Calculated properties

rVV10 run on KrH₂ (P4₂/mnm, No. 136) (remark: without LO-TO splitting) finished: highest-frequency Γ mode without LO–TO splitting = 4323 1/cm
PET-OMAD-S (machine-learned potential) run on TlGaS₂ (I4/mcm, No. 140) (remark: without LO-TO splitting) finished: highest-frequency Γ mode without LO–TO splitting = 378 1/cm
MACE-MPA-0 (machine-learned potential) run on Rb₄IrO₄ (C2/m, No. 12) (remark: without LO-TO splitting) finished: highest-frequency Γ mode without LO–TO splitting = 628 1/cm
DFT-r2SCAN run on TaMoVCrC₂ (P4mm, No. 99), -1% uniaxial deformation along [110] (remark: without LO-TO splitting) finished: highest-frequency Γ mode without LO–TO splitting = 698 1/cm
MACE-MPA-0 (machine-learned potential) run on Sr2FeCuO6 (R-3), on the lattice of Sr2FeAuO6 (remark: without LO-TO splitting) finished: highest-frequency Γ mode without LO–TO splitting = 392 1/cm
DFT-r2SCAN run on InCu₂Sn₄ (R-3m, No. 166), -1% (11-20) biaxial strain (remark: without LO-TO splitting) finished: highest-frequency Γ mode without LO–TO splitting = 155 1/cm
DFT-PBEsol run on BeHg₂ZnTe₄ (R3m, No. 160), -1.2% (10-10) biaxial strain (remark: without LO-TO splitting) finished: highest-frequency Γ mode without LO–TO splitting = 466 1/cm
DFT-r2SCAN run on NiAg₈ (I4/mmm, No. 139) (remark: without LO-TO splitting) finished: highest-frequency Γ mode without LO–TO splitting = 166 1/cm
DFT (LDA) run on hcp Ti (remark: without LO-TO splitting) finished: highest-frequency Γ mode without LO–TO splitting = 216 1/cm
DFT-PBEsol run on Sc₄SiGeS₂ (I-4m2, No. 119) (remark: without LO-TO splitting) finished: highest-frequency Γ mode without LO–TO splitting = 351 1/cm
HSE06+D3 run on InGaSSe (P6₃mc, No. 186), [1-100]–[0001] shear strain: +0.75% (remark: without LO-TO splitting) finished: highest-frequency Γ mode without LO–TO splitting = 317 1/cm
r2SCAN+D3(BJ) run on CsTaOBrF₃ (P1, No. 1) (remark: without LO-TO splitting) finished: highest-frequency Γ mode without LO–TO splitting = 632 1/cm
DFT-PBEsol run on YGaAlN3 (P63mc) (remark: without LO-TO splitting) finished: highest-frequency Γ mode without LO–TO splitting = 749 1/cm
PET-MAD-S 1.6 (machine-learned potential) run on Fr₄Na₄Te₃Se (I4mm, No. 107), +2% uniaxial deformation along [110] (remark: without LO-TO splitting) finished: highest-frequency Γ mode without LO–TO splitting = 184 1/cm
rVV10 run on MnTe2 (P-3m1), on the lattice of VTe2 (remark: without LO-TO splitting) finished: highest-frequency Γ mode without LO–TO splitting = 233 1/cm [measured: unstrained MnTe2 (Pa-3): highest zone-centre phonon = 183 cm⁻¹ (single crystal, polarised Raman scattering)]
DFT-PBEsol run on BaZnOSe (P63mc) (remark: without LO-TO splitting) finished: highest-frequency Γ mode without LO–TO splitting = 580 1/cm